| Formula | Space group | System | Theory | Result | measured |
|---|---|---|---|---|---|
| AuCa<sub>2</sub>Pt | No. 38 | +2.4% axial strain in the [100] direction | vdW-DF2 | atomic volume 26 A^3/atom | - |
| CoFe<sub>3</sub>Pt<sub>2</sub> | No. 10 | -2.4% isotropic strain within the (010) plane | EAM (force field) | E(ε) − E(0) 11.13 meV per atom; average in-plane normal stress (+ tensile, − compressive) -5.950 GPa | - |
| Bi<sub>2</sub>Se<sub>9</sub>Y<sub>4</sub> | No. 2 | - | r2SCAN+D3(BJ) | calculated density 5.721 g cm⁻³; mean nearest-neighbour distance 2.797 Å; cell parameter a 7.140 Å; lattice constant b 7.171 Å; c-axis lattice parameter 9.994 Å; average of the 6 shortest interatomic distances from the Y site 2.884 Å | - |
| C8H4N2Se2 | P21/c | - | rVV10 | hole effective mass m<sub>h</sub>* harmonically averaged over directions 2.762 m0; G<sub>H</sub> 5.37 GPa; VRH-averaged elastic modulus E 14.44 GPa; Poisson's ratio ν<sub>H</sub> in the Hill approximation 0.344 | - |
| zinc-blende mercury sulfide | - | - | HSE06 | theoretical band gap 0.4 eV | HgS (F-43m): optical gap 0.54 eV (film, absorption edge from transmission and reflection) |
| Sn4S3Te | Amm2 | +1.6% biaxial strain in the (100) plane | PBEsol | E(ε) − E(0) 3.105 meV per atom; average in-plane normal stress (+ tensile, − compressive) 1.286 GPa | - |
| C<sub>2</sub>Cu<sub>4</sub>GeSc<sub>2</sub>Si | No. 38 | - | PET-OMat-S (machine-learned potential) | min. optical phonon freq. at Γ (imag. as negative) 64.10 cm-1 | - |
| Pt<sub>3</sub>Ti<sub>2</sub>W | No. 156 | 12 GPa | EAM (force field) | atomic volume 15 A^3/atom | - |
| calcium hydride fluoride | No. 216 | - | mBJ | energy at which optical absorption first reaches 10 per micrometre 7.399 eV; reflectivity R(λ = 589 nm) 4.023 %; refractive index n (λ = 589 nm) 1.502; k at 589 nm 0.000; refractive index n (λ = 193 nm) 1.742; k at 193 nm 0.000 | - |
| antiperovskite Sr3SnO | Pm-3m | -2% biaxial strain in the (001) plane | PBEsol | reflectivity R(λ = 589 nm) 38.85 %; refractive index n (λ = 589 nm) 3.341; k at 589 nm 1.735; refractive index n (λ = 193 nm) 0.949; k at 193 nm 1.404 | - |
| scheelite-type CaMoO4 | I41/a | +2% biaxial strain in the (001) plane | HSE06@PBE | theoretical E<sub>g</sub>^dir 5.233 eV | unstrained CaMoO4 (tetragonal scheelite, I41/a): band gap 4.5 eV (single crystal, optical absorption) |
| CdTa<sub>2</sub> | No. 69 | - | r2SCAN | transverse sound velocity v<sub>t</sub> of the polycrystalline aggregate 2.187 km/s; Debye temperature Θ<sub>D</sub> from the average sound velocity 274.3 K | - |